Calculated properties

PET-OMAD-S (machine-learned potential) predicts that Ge4PbSi3 in P-43m has an atomic volume of 23.4 Å^3/atom. PET-OMAD-S (machine-learned potential) gives PdPt3Si3SnTi4 in R3m an atomic volume of 17.2 Å^3/atom. PET-OMat-S (machine-learned potential) predicts that Ba2N in R-3m has an atomic volume of 35.8 Å^3/atom. Experiment gives it a volume of 35.03 Å³/atom (293 K, diffraction). PET-OMat-S (machine-learned potential) predicts that AgMo4 in Fmmm has an atomic volume of 16.1 Å^3/atom. PET-OMat-S (machine-learned potential) gives CuInSe2 in R3m an atomic volume of 25.3 Å^3/atom. In the lab, CuInSe2 (I-42d) shows a volume of 24.29 Å³/atom (diffraction). PET-MAD-S 1.6+D3(BJ) (machine-learned potential) predicts that GeSiSn2 in R3m has an atomic volume of 27.7 Å^3/atom. SevenNet-0 (machine-learned potential) gives HfO4Ti in Pmmm an atomic volume of 11.7 Å^3/atom. PET-OMat-S (machine-learned potential) gives CNNb2 in P4/mmm an atomic volume of 11.2 Å^3/atom. PBEsol predicts that Ge3Sn in P-3m1 has an atomic volume of 25.7 Å^3/atom. PBEsol gives As4Ta5 in I4/m an atomic volume of 18.0 Å^3/atom. When it is measured, the volume is 18.29 Å³/atom (diffraction). SevenNet-0+D3(BJ) (machine-learned potential) predicts that Li4GeS2O2 in Cmcm has an atomic volume of 13.8 Å^3/atom. PET-OMat-S (machine-learned potential) predicts that Mo2W in Fmmm has an atomic volume of 15.9 Å^3/atom.